Calculated properties

| Crystal | Space group | System | experimental value | Method | Result |
|---|---|---|---|---|---|
| Y5SiSe4 | I4/m | - | - | r2SCAN | density of states within about 0.2 eV of the Fermi energy 0.420 states/eV per atom |
| CaCo2As2 | I4/mmm | - | ordered moment 0.37 μB (for Co, 10 K, saturation magnetisation) | PBEsol | density of states within about 0.2 eV of the Fermi energy 0.568 states/eV per atom; spin polarization around the Fermi energy 23.90 %; largest local spin magnetic moment μ_spin 0.607 μ_B |
| orthorhombic Al3Pd2RhY2La | Amm2, no. 38 | -1.5% [001] uniaxial strain | - | r2SCAN | density of states within about 0.2 eV of the Fermi energy 0.627 states/eV per atom |
| TiMoNiAl5 | Pmm2 | - | - | r2SCAN-L | density of states within about 0.2 eV of the Fermi energy 0.577 states/eV per atom |
| trigonal Ga2InN2Sb | P3m1, no. 156 | - | - | r2SCAN | density of states within about 0.2 eV of the Fermi energy 0.174 states/eV per atom |
| cubic CuPt7 | Fm-3m, no. 225 | (001) in-plane biaxial strain of +3% | - | rMS-RPBEl | density of states within about 0.2 eV of the Fermi energy 1.274 states/eV per atom |
| orthorhombic MoReNb4 | Cmmm, no. 65 | at 1.5 GPa | - | r2SCAN | density of states within about 0.2 eV of the Fermi energy 0.560 states/eV per atom |
| rhombohedral HgMg4Te5 | R-3m, no. 166 | at 2 GPa | - | HSE06 | density of states within about 0.2 eV of the Fermi energy 0.109 states/eV per atom |
| trigonal AlIn2As2Sb | P-3m1, no. 164 | (0001) in-plane biaxial strain of -1.5% | - | WC | density of states within about 0.2 eV of the Fermi energy 0.463 states/eV per atom |
| orthorhombic Co7Ni2 | Immm, no. 71 | - | - | r2SCAN | density of states within about 0.2 eV of the Fermi energy 0.812 states/eV per atom; spin polarization around the Fermi energy -67.62 %; largest local spin magnetic moment μ_spin 1.968 μ_B |
| tetragonal AuZnBa6 | I4/mmm, no. 139 | - | - | r2SCAN | density of states within about 0.2 eV of the Fermi energy 1.080 states/eV per atom |
| orthorhombic Au2Ta | Immm, no. 71 | - | - | PBEsol | density of states within about 0.2 eV of the Fermi energy 0.429 states/eV per atom; average vF 4.576 10⁵ m/s |